Computed values

TM predicts that Cu2AgFrSe2 in #12 ((010)-plane biaxial strain: +2%) has a volume of 31.0 Å^3/atom.

PBEsol gives AlIn2Se2S2 in C2/m a volume of 21.5 Å^3/atom.

LDA predicts that Rh3Ru in #47 has a volume of 13.2 Å^3/atom.

r2SCAN+D3(BJ) gives Li2SiSe3 in #9 a volume of 22.4 Å^3/atom.

PBEsol predicts that Zn4SSe2Te in #160 has a volume of 18.7 Å^3/atom.

HSE06 predicts that HfZn3 in P4/mmm has a volume of 16.5 Å^3/atom.

PET-OMat-S (machine-learned potential) predicts that SnMnF6 in #148 (remark: not the ground state) has a volume of 16.1 Å^3/atom. Measurements on it find a volume of 14.93 Å³/atom (diffraction).

HSE06 gives In3Na3SeS5 in #157 (under 1 GPa) a volume of 21.3 Å^3/atom.

r2SCAN+D4 gives ThCdK2Te3S in #6 a volume of 35.5 Å^3/atom.

WC predicts that CdTe has a volume of 33.9 Å^3/atom. Experimentally, it has a volume of 34.01 Å³/atom (diffraction).

SCAN+rVV10 gives Rb2AsBr5 in #107 a volume of 35.2 Å^3/atom.

HSE06 gives PbSi7C2Ge6 in #44 (under uniaxial strain of -0.8% in the [001] direction) a volume of 18.7 Å^3/atom.